{"compound": "BaZnAg3", "space_group": "I4mm", "method": "PET-OMat-S (machine-learned potential)", "average volume per atom [Å³ per atom]": 25}
{"compound": "AlHfNbO6", "space_group": "P-31c", "method": "PBEsol", "average volume per atom [Å³ per atom]": 11}
{"compound": "AuPt", "space_group": "R-3m", "method": "HISS", "calculated energy gap [eV]": 0.0, "expt.": "Au0.5Pt0.5 (alloy): band gap = 0 eV (metallic, no gap)"}
{"compound": "B1 cadmium sulfide", "method": "LDA", "calculated energy gap [eV]": 0.0, "expt.": "CdS (wurtzite, P63mc): band gap = 2.42 eV (at Γ)"}
{"compound": "PtScMg", "space_group": "I4mm", "method": "optPBE-vdW", "ρ × λ (directional average) [10⁻¹⁶ Ω m²]": 19.73, "in-plane ρλ product [10⁻¹⁶ Ω m²]": 16.61, "ρ_0λ along c [10⁻¹⁶ Ω m²]": 31.61, "Poisson's ratio ν_H in the Hill approximation": 0.316, "isotropic aggregate V_P [km s⁻¹]": 4.067, "transverse elastic wave velocity in the polycrystal [km s⁻¹]": 2.111}
{"compound": "ordered Mg0.4Zn0.6Se", "space_group": "R3m", "method": "MACE-MPA-0 (machine-learned potential)", "frequency of the lowest Γ-point optical mode (negative values denote imaginary frequencies) [cm-1]": 35.30}
{"compound": "GaTiSr2N", "space_group": "P4/mmm", "method": "SevenNet-l3i5 (machine-learned potential)", "bulk modulus B_0 [GPa]": 55}
{"compound": "aluminum antimonide", "space_group": "P42/mnm", "system": "-0.5% uniaxial deformation along [110]", "method": "LC-ωPBE", "calculated energy gap [eV]": 5.4, "expt.": "unstrained AlSb (phase not stated): band gap = 1.6 eV (indirect, approximate absorption edge, optical absorption)"}
{"compound": "Al2ZnAu2La", "space_group": "P-3m1", "method": "HSE06", "average volume per atom [Å³ per atom]": 20}
{"compound": "Al2GaAs3", "space_group": "I-4m2", "system": "+1% uniaxial deformation along [001]", "method": "HSE06", "calculated direct gap E_g,dir [eV]": 2.126}
{"compound": "VNb3C2Si2", "space_group": "Pm", "method": "PBEsol", "elastic Debye temperature θ_D [K]": 544.0}
{"compound": "CrBiF6", "space_group": "R-3", "method": "HSE06", "remark": "doubtful: it relaxed to a cell whose proportions differ from the given one's by over 8%", "formation energy from the elements [eV per atom]": -2.7}
{"compound": "ScAlO3", "space_group": "P21/m", "method": "PBEsol", "bulk modulus B_0 [GPa]": 144, "expt.": "ScAlO3 (Pnma): bulk modulus = 218 GPa (isothermal equation of state from diffraction to 5.2 GPa)"}
{"compound": "RbK2H2F", "space_group": "I4/mmm", "method": "PBEsol", "bulk modulus B_0 [GPa]": 19}
{"compound": "MgSc2CSn", "space_group": "P4/mmm", "method": "SCAN", "density of states within about 0.2 eV of the Fermi energy [states/eV per atom]": 0.117}
{"compound": "CsZnTlF4", "space_group": "I4mm", "method": "r²SCAN", "CBM effective mass [m_e]": 0.60}